Calculated properties

RaCu2S2 (space group I4/mmm)
functional: DFT (r2SCAN)
average volume per atom: 19.9 Å³ per atom

TeO3 (space group R-3c)
functional: DFT (r2SCAN)
frequency of the most intense Raman mode above 50 cm⁻¹: 334 1/cm
dS/dΩ of the strongest Raman line with ω > 50 cm⁻¹: 1212.9 10⁻⁹ per cm and steradian
Raman efficiency summed over all non-longitudinal modes above 50 cm⁻¹: 1259.4 10⁻⁹ per cm and steradian
area of the strongest Raman peak normalized to the total area above 50 cm⁻¹ (LO phonons omitted): 96 %
maximum zone-center phonon frequency without the nonanalytic correction: 847 1/cm

BaPd2Ge2 (space group I4/mmm)
functional: DFT (r2SCAN)
calculated density: 7.38 g/cm3
cohesive energy: 4.29 eV per atom
D(EF): 0.547 per eV per atom

ZrTi2Co4Sn (space group I4/mmm)
functional: DFT (r2SCAN)
calculated density: 7.78 g/cm3
energy above the lowest-energy combination of other phases: 9 meV atom⁻¹
cohesive energy: 5.05 eV per atom
D(EF): 0.34 per eV per atom

tetragonal thorium diarsenide
functional: DFT (r2SCAN)
shear modulus G: 20 GPa
E: 56 GPa

2H-LaBr2 (space group P63/mmc)
functional: r2SCAN+rVV10
average volume per atom: 33.8 Å³ per atom
lab value: volume = 33.71 Å³/atom (diffraction)

MoB (space group P-6m2)
functional: DFT-PBE
average volume per atom: 11.4 Å³ per atom
lab value: MoB (I41/amd): volume = 10.23 Å³/atom (diffraction)

CsCl-type rubidium bromide (space group Pm-3m, no. 221), start: r²SCAN
functional: GW (G₀W₀@r2SCAN)
calculated bandgap energy: 7.12 eV
lab value: RbBr (Fm-3m): optical gap = 6.6 eV (lowest absorption peak)

tetragonal Ni8GaSi (space group P4/m, no. 83)
functional: r2SCAN+rVV10
average volume per atom: 10.6 Å³ per atom

Sb2O2(SO4) (space group I-42d)
functional: DFT-PBE
average volume per atom: 20.1 Å³ per atom

hexagonal Hf3Nb2Si3 (space group P63/mcm, no. 193)
functional: DFT (r2SCAN)
calculated density: 9.59 g/cm3
cohesive energy: 6.56 eV per atom
D(EF): 0.54 per eV per atom

MoAs2P2 (space group C2/c)
functional: DFT (r2SCAN)
net magnetic moment μ: 0.00 μB per atom

ZnGe2P2 (space group P1)
functional: DFT (r2SCAN)
calculated bandgap energy: 1.15 eV

Hf2NbV6 (space group I41/amd), no spin
functional: DFT-PBE
average volume per atom: 15.9 Å³ per atom

MgAlCrO4 spinel (space group Imma, no. 74)
functional: r2SCAN+U
E_AFM − EFM at the same geometry: -19.0 meV per magnetic atom
change in ferromagnetic stabilization energy per 1% increase in volume: 1.78 meV per magnetic atom
volume expansion with ferromagnetically aligned spins relative to antiferromagnetically aligned spins: 0.21 %
ratio of local moment magnitudes in the ferromagnetic state to those in the antiferromagnetic state: 1.01
percentage loss of antiferromagnetic stabilisation energy (vs FM) under 1% tensile volumetric strain: 9.3 %
energy of the ferromagnetic state relative to the antiferromagnetic state at the same geometry: 19 meV per magnetic atom

layered perovskite Rb2NiF4, transition: Néel
functional: r2SCAN linear response, mean field
mean-field Néel temperature T_N from linear-response theory: 262 K

triclinic CuNiF6 (space group P-1, no. 2)
functional: r2SCAN+U
calculated density: 4.50 g/cm3
energy above the lowest-energy combination of other phases: 18 meV atom⁻¹

cubic CsKTe (space group F-43m, no. 216)
functional: hybrid DFT (HSE06)
calculated bandgap energy: 2.63 eV

orthorhombic ZrCrP (space group Pnma, no. 62)
functional: DFT (r2SCAN)
site magnetic moment (max.): 2.60 Bohr magnetons
Js: 0.00 T
modulus of the electron spin polarization P(EF): 0.0 %
min(E_non-FM) − EFM: -228 meV per magnetic atom

hexagonal LuRu3Si2 (space group P6/mmm, no. 191), no spin
functional: DFT (r2SCAN)
enthalpy of formation: -0.65 eV per atom

trigonal CaAg4SnTe4 (space group P-3m1, no. 164)
functional: HSEsol
calculated lowest direct bandgap: 1.12 eV
calculated density: 6.87 g/cm3
energy above the lowest-energy combination of other phases: 6 meV atom⁻¹

tetragonal Pt2SeS (space group P-4m2, no. 115)
functional: r2SCAN+rVV10
net magnetic moment μ: 0.00 μB per atom

monoclinic CdCo4VO8 (space group Cm, no. 8)
functional: r2SCAN+U
calculated density: 6.06 g/cm3
energy above the lowest-energy combination of other phases: 106 meV atom⁻¹

orthorhombic WCoP (space group Pnma, no. 62)
functional: DFT-PBE
enthalpy of formation: -0.45 eV per atom